Li2MnO2 [P-3m1] | DFT (PBE) | largest local magnetic moment (spin contribution): 4.159 μ_B
CoNaO7P2 [C2] | DFT (r2SCAN) | largest local magnetic moment (spin contribution): 3.110 μ_B
CrSn2 [P6_422] | hybrid DFT (HSE06) (remark: not the ground state) | largest local magnetic moment (spin contribution): 3.975 μ_B
Ag3Fe2O6V [C2/m] | DFT (r2SCAN) | largest local magnetic moment (spin contribution): 4.090 μ_B
Ni2AsP2O10 [P21/m] | PBE+U | largest local magnetic moment (spin contribution): 1.840 μ_B
BiO6Pb2V [P4/mmm], at 2 GPa | DFT (PBEsol) (remark: not the ground state) | largest local magnetic moment (spin contribution): 0.944 μ_B
GdN2Y [P-6m2] | HSEsol | largest local magnetic moment (spin contribution): 6.877 μ_B
CdCl2-type Cl2Ni, +2% biaxial strain in the (0001) plane, other dimensions held | TASK | largest local magnetic moment (spin contribution): 1.642 μ_B [lab value: unstrained Cl2Ni (CdCl2 type, R-3m): ordered moment = 2.11 μB (for Ni)]
Cr2F5 [C2/c], spins alternating (001) planes | vdW-DF2 | largest local magnetic moment (spin contribution): 3.678 μ_B | energy relative to the FM-initialized state: 13.37 meV per Cr atom [lab value: Cr2F5 (C2/c): ordered moment = 2.66 μB (for Cr, 2 K, neutron powder diffraction)]
LaFe2Al10 [Cmcm] | DFT (PBE) | largest local magnetic moment (spin contribution): 0.000 μ_B
FeLa2NaO6 [R-3] | vdW-DF-cx | largest local magnetic moment (spin contribution): 2.283 μ_B
CaCl5Ni [C2/c] | DFT (PBEsol) | largest local magnetic moment (spin contribution): 0.134 μ_B
Rb2Ni3MnF12 [R-3m] | PBE+U | largest local magnetic moment (spin contribution): 3.080 μ_B
Co6Nb2Ni3V [P6_3mc] | DFT (PBE) | largest local magnetic moment (spin contribution): 1.490 μ_B
Li5Cr4MnO10 [R-3m] | PBE+U | largest local magnetic moment (spin contribution): 4.030 μ_B
Cu3F12Mn2Zn [Cmmm] | DFT (r2SCAN) | largest local magnetic moment (spin contribution): 4.610 μ_B
calcite-type BO3V | HSE03 | largest local magnetic moment (spin contribution): 1.581 μ_B
FeInLi2O4 [F222] | DFT (PBE) | largest local magnetic moment (spin contribution): 3.847 μ_B
AgCr4NaO8 [Pmmn] | PBE+U | largest local magnetic moment (spin contribution): 2.940 μ_B
CsF12Mn2Na3 [P-4m2] | PBE+U | largest local magnetic moment (spin contribution): 2.970 μ_B
CoTiO3 [R-3], +3% biaxial strain in the (10-10) plane | PBE+U | largest local magnetic moment (spin contribution): 2.672 μ_B [lab value: unstrained CoTiO3 (ilmenite, R-3): ordered moment = 3.08 μB (for Co, 1.5 K, neutron powder diffraction)]
Al2NiO4 [Fd-3m], -0.75% uniaxial strain along [110] | DFT (PBEsol) | largest local magnetic moment (spin contribution): 1.561 μ_B | ΔE vs. the undeformed cell: 0.272 meV atom⁻¹ | axial stress under uniaxial loading (tensile positive): -1.139 GPa
CeAu4Si2 [Cmmm], -1.5% biaxial strain in the (100) plane | DFT (PBE) | largest local magnetic moment (spin contribution): 0.602 μ_B | average in-plane stress (tensile positive): -2.907 GPa
cobalt blue (Al2CoO4) | DFT (PBEsol) | largest local magnetic moment (spin contribution): 2.305 μ_B [lab value: ordered moment = 1.9 μB (spinel, for Co, collinear, along [001])]
GeSe8V3, two-dimensional (2D) nanosheet | DFT (PBE) | largest local magnetic moment (spin contribution): 0.857 μ_B
Hf2O8TiV [P2], +1.2% uniaxial strain along [010] | DFT (PBEsol) | largest local magnetic moment (spin contribution): 0.935 μ_B | ΔE vs. the undeformed cell: 0.830 meV atom⁻¹ | axial stress under uniaxial loading (tensile positive): 1.762 GPa
spinel Cr2O4Zn | DFT (PBEsol) (remark: not the ground state) | largest local magnetic moment (spin contribution): 2.395 μ_B
CrInNa2O4 [C2/m] | PBE+U | largest local magnetic moment (spin contribution): 2.875 μ_B
FeH2O2, two-dimensional (2D) nanosheet, -0.5% biaxial strain in its plane | DFT (r2SCAN) | largest local magnetic moment (spin contribution): 3.671 μ_B
Ni6O8TlY [Pm-3] | DFT (r2SCAN) | largest local magnetic moment (spin contribution): 1.070 μ_B
CsF8Fe2Rb [P4/nmm] | DFT (r2SCAN) | largest local magnetic moment (spin contribution): 4.250 μ_B
GdNiSb [F-43m] | hybrid DFT (HSE06) | largest local magnetic moment (spin contribution): 7.036 μ_B